cuprite Cu2O, [110] axis strained uniaxially by +3% by PET-OMat-S (machine-learned potential) => volume 13 Å³/atom; vs lab value: unstrained Cu2O (Pn-3m): volume 12.96 Å³/atom (diffraction)